Q: What does B3LYP give for goslarite (ZnSO4·7H2O)?
A: The C33 is 32.2 GPa, the C44 is 11.0 GPa and the C66 is 17.8 GPa.

Q: What does revPBE+D3 give for Zr2InC MAX phase?
A: The C33 is 245 GPa, the C44 is 84.9 GPa and the C66 is 101 GPa.

Q: What does SCAN give for AlB2-type scandium diboride?
A: The C33 is 397 GPa, the C44 is 191 GPa and the C66 is 237 GPa.

Q: What does r²SCAN+D3 give for NdB6 in Pm-3m?
A: The C33 is 495 GPa, the C44 is 76.4 GPa and the C66 is 76.4 GPa.
Measurements on it find a C44 of 59 GPa (single crystal, 200 K, ultrasonic).

Task: estimate the revPBE result for zirconium nickel tin half-Heusler.
Answer: C33 222 GPa, C44 65.1 GPa and C66 65.1 GPa

Q: What does revTPSS give for WB4 (tungsten tetraboride) in P63/mmc?
A: The C33 is 1008 GPa, the C44 is 166 GPa and the C66 is 222 GPa.

Q: What does PBE+D3 give for EuTiO3 in Pm-3m?
A: The C33 is 349 GPa, the C44 is 94.9 GPa and the C66 is 94.9 GPa.
Experimentally, it has a C44 of 116.3 GPa (cubic perovskite, single crystal, 288 K, resonant ultrasound spectroscopy).

Q: What does OFR2 give for zinc-blende cadmium telluride in F-43m?
A: The C33 is 52.4 GPa, the C44 is 19.3 GPa and the C66 is 19.3 GPa.
In experiments on it, the C44 is 20.18 GPa (single crystal, 300 K).

Q: What does HSEsol give for C15 ZrMo2 in Fd-3m?
A: The C33 is 297 GPa, the C44 is 77.4 GPa and the C66 is 77.4 GPa.

Task: estimate the r²SCAN+D4 result for C49 zirconium disilicide.
Answer: C33 303 GPa, C44 113 GPa and C66 118 GPa

Task: estimate the HSE06+D3 result for BaMnF4 (barium manganese fluoride) in Cmc21.
Answer: C33 71.6 GPa, C44 20.5 GPa and C66 23.3 GPa

Q: What does PBE+D3 give for scheelite-type lead tungstate in I41/a (remark: D3 may have made this false)?
A: The C33 is 83.9 GPa, the C44 is 24.5 GPa and the C66 is 37.7 GPa.

Q: What does LAK give for wurtzite ZnS in P63mc?
A: The C33 is 154 GPa, the C44 is 32.1 GPa and the C66 is 40.6 GPa.
As measured, it has a C33 of 140 GPa (single crystal, ultrasonic), a C44 of 28.6 GPa and a C66 of 32.4 GPa.

Task: estimate the PBE+D3 result for TmPO4 (thulium phosphate) in I41/amd.
Answer: C33 374 GPa, C44 81.4 GPa and C66 21.2 GPa
Experiment gives TmPO4 (I41/amd) a C44 of 67 GPa (zircon, earlier measurement) and a C66 of 16 GPa (zircon, earlier measurement).

Task: estimate the vdW-DF3-opt2 result for AlB2-type hafnium diboride in P6/mmm.
Answer: C33 458 GPa, C44 267 GPa and C66 267 GPa

Q: What does LAK give for Cr2GaC (chromium gallium carbide) in P63/mmc?
A: The C33 is 258 GPa, the C44 is 90.1 GPa and the C66 is 87.8 GPa.

Task: estimate the r²SCAN+D3 result for CaFeSi2O6 in C2/c.
Answer: C33 265 GPa, C44 65.5 GPa and C66 46.5 GPa

Task: estimate the HSEsol result for YNi2B2C (yttrium nickel borocarbide) in I4/mmm.
Answer: C33 270 GPa, C44 70.2 GPa and C66 132 GPa
In experiments on it, the C33 is 261 GPa (300 K, ultrasound), the C44 is 64.4 GPa (single crystal, 300 K, resonant ultrasound spectroscopy) and the C66 is 140 GPa (77 K, ultrasonic phase method).

Q: What does DFT-HSE06 give for B1 lanthanum monosulfide?
A: The C33 is 206 GPa, the C44 is 23.8 GPa and the C66 is 23.8 GPa.

Task: estimate the DFT (LDA) result for Bi2Ge3O9 in P63/m.
Answer: C33 89.4 GPa, C44 27.3 GPa and C66 46.0 GPa

Q: What does rVV10 give for Be (beryllium) in P63/mmc?
A: The C33 is 398 GPa, the C44 is 167 GPa and the C66 is 146 GPa.
In the lab, Be (P63/mmc) shows a C33 of 336.4 GPa (hcp, single crystal, 298 K), a C44 of 165.5 GPa (hexagonal) and a C66 of 136 GPa (single crystal).

Task: estimate the revPBE+D3 result for half-Heusler HfCoSb.
Answer: C33 306 GPa, C44 82.6 GPa and C66 82.6 GPa

Q: What does PBE+D3 give for Mn3Sn in P63/mmc?
A: The C33 is 257 GPa, the C44 is 38.4 GPa and the C66 is 73.3 GPa.
When it is measured, the C33 is 165.3 GPa (hexagonal kagome, antiferromagnetic, single crystal, 300 K, resonant ultrasound spectroscopy), the C44 is 52 GPa (hexagonal kagome, antiferromagnetic, single crystal, 300 K, resonant ultrasound spectroscopy) and the C66 is 50.8 GPa (hexagonal kagome, antiferromagnetic, single crystal, 300 K, resonant ultrasound spectroscopy).

Task: estimate the LAK result for B6O in R-3m.
Answer: C33 489 GPa, C44 194 GPa and C66 256 GPa

Task: estimate the r²SCAN+D4 result for galenobismutite (PbBi2S4).
Answer: C33 75.6 GPa, C44 36.6 GPa and C66 19.3 GPa

Q: What does SCAN give for cubic lutetium oxide?
A: The C33 is 255 GPa, the C44 is 84.3 GPa and the C66 is 84.3 GPa.

Q: What does optB86b-vdW give for gray arsenic?
A: The C33 is 43.1 GPa, the C44 is 42.5 GPa and the C66 is 46.0 GPa.
As measured, it has a C33 of 58.7 GPa (single crystal, ultrasonic pulse echo), a C44 of 22.5 GPa (trigonal, single crystal, 298 K) and a C66 of 50 GPa (single crystal, ultrasonic pulse echo).

Q: What does revTPSS give for In in I4/mmm?
A: The C33 is 56.3 GPa, the C44 is 9.1 GPa and the C66 is 6.8 GPa.
Experiment gives it a C33 of 45.15 GPa (tetragonal, single crystal, 300 K, adiabatic), a C44 of 6.6 GPa (tetragonal) and a C66 of 12.1 GPa (body-centered tetragonal, single crystal, 298 K, adiabatic).

Task: estimate the DFT-HSE06 result for cubic aluminum antimonide.
Answer: C33 87.1 GPa, C44 41.8 GPa and C66 41.8 GPa
Experiment gives AlSb (F-43m) a C44 of 41.3 GPa (ZnS type, single crystal, adiabatic).

Task: estimate the DFT-HSE06 result for chalcopyrite copper indium telluride.
Answer: C33 64.6 GPa, C44 29.4 GPa and C66 29.4 GPa

Task: estimate the LAK result for antifluorite magnesium germanide.
Answer: C33 122 GPa, C44 50.9 GPa and C66 50.9 GPa
Experimentally, Mg2Ge (Fm-3m) has a C44 of 46.5 GPa (sound velocities).

Task: estimate the BEEF-vdW result for fcc copper.
Answer: C33 153 GPa, C44 70.2 GPa and C66 70.2 GPa
Experimentally, Cu (Fm-3m) has a C44 of 75.4 GPa (cubic, single crystal, 298 K) and a C66 of 75.2 GPa (single crystal).